DFT results

Calculations on intermetallic Nb3MoCo3Al in P-6m2 with DFT (r2SCAN) yield a density of states within about 0.2 eV of the Fermi level of 0.800 states/eV per atom.
Calculations on intermetallic Ti2VMo2 in R-3m (at 4 GPa) with DFT-PBEsol yield a density of states within about 0.2 eV of the Fermi level of 1.239 states/eV per atom.
With DFT-PBEsol, we obtain for the nickel boride Ni3B in I-42m a density of 8.615 g/cm³, a mean distance to the nearest neighbour of 2.072 Å, a lattice constant a of 8.323 Å, a lattice constant c of 4.160 Å and a mean distance from the Ni site to its first shell of neighbours of 2.434 Å. As measured, Ni3B (Pnma) has a density of 8.17 g/cm³ (298 K).
With r²SCAN-L, we obtain for Ba4TiRuO8 in Cmmm (on the lattice of Sr4TiRuO8) a calculated band gap of 0.00 eV.
Calculations on the tin bromide SnBr2 in P42/mnm with revTPSS yield a calculated smallest direct gap of 1.840 eV. In the lab, SnBr2 (Pnma) shows a band gap of 3.4 eV.
With DFT (LDA), we obtain for the chromium niobium oxide CrNbO3 in R-3c a density of states within about 0.2 eV of the Fermi level of 0.719 states/eV per atom, a spin polarisation near the Fermi level of 50.93 % and a largest spin moment on one atom of 3.716 μB.
With PBE+U, we obtain for the strontium cobalt indium fluoride SrCoInF7 in C2/c a largest spin moment on one atom of 2.780 μB.
Calculations on intermetallic MnFe2PtNi2 in P4mm with MACE-MPA-0 (machine-learned potential) yield a bulk modulus of 167 GPa.
Calculations on M-Nb2O5 in I4/mmm with CHGNet 0.3.0 (machine-learned potential) yield a volume of 14.9 Å³/atom. Measurements on it find a volume of 14.29 Å³/atom (diffraction).
Calculations on Mn3Pt in P-4m2 (+0.8% uniaxial strain along [100]) with DFT-PBEsol yield a lattice constant c of 3.745 Å, a density of 11.84 g/cm³, a mean distance to the nearest neighbour of 2.566 Å, a shortest distance from Pt to its first shell of neighbours of 2.567 Å, a longest distance from Pt to its first shell of neighbours of 2.683 Å and a mean transverse strain of -0.246 %.
Calculations on Zn3STe2 in Imm2 with DFT-PBEsol yield a density of 5.404 g/cm³, a mean distance to the nearest neighbour of 2.428 Å, a lattice constant a of 4.132 Å, a lattice constant b of 12.39 Å, a lattice constant c of 5.802 Å and a mean distance from the Zn site to its 4 nearest neighbours of 2.530 Å.
With hybrid DFT (HSE06), we obtain for the ytterbium europium bismuth oxide Yb2Eu2Bi2O in I4/mmm (+4.5% biaxial strain in the (001) plane) (remark: 4f moments left out) a largest spin moment on one atom of 6.728 μB.
Calculations on V2PSe2 in R-3m (on the lattice of Ti2PSe2) with HLE17 yield a density of states within about 0.2 eV of the Fermi level of 0.798 states/eV per atom, a spin polarisation near the Fermi level of 82.81 % and a largest spin moment on one atom of 2.023 μB.
Calculations on CsLiO2 in C2/c with DFT (LDA) yield an electron effective mass of 1.00 m_e.
Calculations on ZnSe in R-3m with rev-vdW-DF2 yield a volume of 25.2 Å³/atom. When ZnSe (F-43m) is measured, the volume is 22.76 Å³/atom (diffraction).
Calculations on TaPt2Se3Te3 in Cm with DFT (LDA) yield a density of states within about 0.2 eV of the Fermi level of 0.504 states/eV per atom.